First-principles data

- Ta2Nb2CN3 (P-6m2): PBE mean atomic volume 11 A^3/atom
- W2MoO9 (Cmmm), +2% biaxial strain in the (001) plane, other dimensions held: PET-OMAD-S (machine-learned potential) elastic strain energy 16.06 meV atom⁻¹, mean in-plane stress σ∥ (positive = tensile) 8.262 GPa
- MnCoSn4 (I422, #97), biaxial ε∥ = +1.5%, (110) plane: PBE (remark: doubtful) cell parameter a 6.609 Å, unit-cell parameter c 5.454 Å, ρ 8.210 g/cm3, mean NN distance 2.793 Å, minimum first-shell coordination distance d_min of Mn 2.727 Å, longest Mn–neighbour distance in the first coordination sphere 2.843 Å
- BaSrTi2O6 (Pm, #6): rigid-ion Morse (force field) (remark: doubtful) mean atomic volume 12 A^3/atom
- B4N3P (Cm, #8), biaxial ε∥ = -1.5%, (001) plane: GFN1-xTB (tight binding) mean atomic volume 7 A^3/atom
- α-CaF2, biaxial ε∥ = -1%, (111) plane: PBE calculated lowest direct bandgap 8.070 eV [experimental value: unstrained CaF2 (Fm-3m): smallest direct gap = 12.1 eV (far-UV reflectance)]
- HfWN2 (P-6m2, #187): PET-OMat-S (machine-learned potential) bulk modulus 307 GPa
- GaAl2PAs2 (I-4m2, #119), biaxial ε∥ = +3%, (001) plane: PBE mean atomic volume 23 A^3/atom